Calculated properties

[r2SCAN+D3(BJ)-ATM] Sr2GeO4 in Ama2, no. 40: formation energy per atom = -2.73 eV/atom
[DFT (PBEsol)] Zr3N4 in R-3m, -1.6% biaxial strain in the (0001) plane (remark: without LO-TO splitting): highest optical phonon frequency at Γ = 706 cm^-1
[DFT (PBEsol)] YPd2AlGa2 in P-3m1, no. 164: volume per atom = 17.3 Å3/atom
[r2SCAN+D3(BJ)] AsAt3 in R-3, no. 148, at 1.5 GPa (remark: without LO-TO splitting): highest optical phonon frequency at Γ = 184 cm^-1
[DFT (PBEsol)] SrAg2AlGe in Imm2, no. 44: bulk elastic modulus = 70 GPa
[PET-OMAD-S+D3(BJ) (machine-learned potential)] K2CdGeS4 in C2: volume per atom = 24.5 Å3/atom
[DFT (r2SCAN)] ZrCo2BSi in I4mm, no. 107: (ρλ)_c = 8.952 10⁻¹⁶ Ω m²
[DFT (PBEsol)] CsSr2O6I in R3, no. 146: direction-averaged optical dielectric constant = 3.332, orientationally averaged refractive index in the long-wavelength limit = 1.825, linear birefringence (e-ray index minus o-ray index) = -0.048
[PET-MAD-S 1.6 (machine-learned potential)] Sn2HfGeAs4 in Cm, no. 8: volume per atom = 29.5 Å3/atom
[r2SCAN+rVV10] MgNb2B6 in P6/mmm, no. 191: DOS within ~0.2 eV of EF = 0.153 states/eV per atom
[r2SCAN+D3(BJ)] Ga2AlTe3 in C2/m, -2.4% uniaxial strain along [010]: lattice parameter a = 18.00 angstrom, b lattice parameter = 3.993 angstrom, cell parameter along the c axis = 10.63 angstrom, density = 4.979 g/cm³, average distance from each atom to its closest neighbor = 2.551 angstrom, minimum first-shell distance around Al = 2.464 angstrom
[HSE03+SOC] ZrW2N3 in R32: computed Eg = 0.00 eV
[DFT (LDA)] Ba2ScTiO6 in Fm-3m: volume per atom = 13.0 Å3/atom
[r2SCAN+SOC] ZrTaW2Si2 in Fmm2, no. 42: volume per atom = 15.8 Å3/atom
[DFT (PBEsol)] Cs6OTe2 in P-3m1, no. 164: bulk elastic modulus = 14 GPa
[DFT (LDA)] ScGeSbTe4 in R3m, no. 160, +3% biaxial strain in (0001), no Poisson relaxation: DOS within ~0.2 eV of EF = 0.101 states/eV per atom, E(ε) − E(0) = 16.02 meV per atom, average in-plane stress (σxx + σyy)/2 (tensile > 0) = 2.836 GPa
[HSE06+D3] SbNS2Cl6 in Immm, no. 71, at 0.5 GPa: lattice parameter a = 7.063 angstrom, b lattice parameter = 7.930 angstrom, cell parameter along the c axis = 9.307 angstrom, density = 2.629 g/cm³, average distance from each atom to its closest neighbor = 2.104 angstrom, minimum first-shell distance around S = 1.474 angstrom [experimental value: SbNS2Cl6 (Immm): a = 7.07, b = 7.976, c = 9.299 Å (diffraction, on the paper's own axes)]
[mBEEF] TaMoGe2Si2 in Amm2, no. 38: DOS within ~0.2 eV of EF = 0.274 states/eV per atom
[DFT (PBEsol)] NaLiTiF6 in P312, no. 149 (remark: doubtful: two programs disagree under PBEsol): hole conductivity effective mass (directional harmonic mean) = 2.491 mₑ
[DFT (PBEsol)] Mg2VO4 in C2/m, no. 12: ΘD (elastic) = 512.1 K
[DFT (PBEsol)] Na2RhO2F in P-3m1, no. 164: formation energy per atom = -1.68 eV/atom
[hybrid DFT (HSE06)] Li2SnF6 in P-31m, no. 162: computed Eg = 7.82 eV
[LAK] Ca4SiGe in R-3m, no. 166: computed min. direct gap = 1.049 eV
[Stillinger-Weber (force field)] CdHg3Zn2Se6 in P3m1, no. 156: Hill shear modulus = 23.05 GPa, VRH-averaged elastic modulus E = 60.93 GPa, elastic stiffness coefficient c11 = 96.36 GPa, elastic stiffness coefficient c12 = 44.07 GPa, elastic stiffness coefficient c13 = 36.93 GPa, elastic stiffness coefficient c33 = 85.87 GPa
[DFT (PBEsol)] EuInAlGe2 in P3m1, no. 156: electron spin polarization in an energy window around EF = 80.16 %, maximum local spin moment = 6.756 Bohr magnetons
[DFT (LDA)] Au4Zn in I4/mmm: formation energy per atom = -0.12 eV/atom
[DFT (PBEsol)] MgCd3S4 in C2/m, no. 12: volume per atom = 19.2 Å3/atom
[hybrid DFT (HSE06)] ScNi5 in F-43m: bulk elastic modulus = 173 GPa
[DFT (PBEsol)] Nb3Rh in Pm-3n, -1% uniaxial strain along [110]: DOS within ~0.2 eV of EF = 0.791 states/eV per atom, E(ε) − E(0) = 1.102 meV per atom, uniaxial tensile stress (negative in compression) = -2.138 GPa
[EAM (force field)] Ni2Cu2Al in I4/mmm, no. 139, (001) plane strained biaxially by -1%: E(ε) − E(0) = 0.307 meV per atom, average in-plane stress (σxx + σyy)/2 (tensile > 0) = -0.357 GPa
[LDA (VWN)] gupeiite (Fe3Si), ε = -2.4% along [001], all other strain components zero: magnetic moment = 1.16 μB/atom [experimental value: unstrained Fe3Si (D0_3, Fm-3m): saturation moment per atom = 1.27 μB (6.5 K, bulk, prepared at 800 C)]
[SCAN+rVV10] ZrNbN2 in P-6, no. 174: DOS within ~0.4 eV of EF = 0.401 states/eV per atom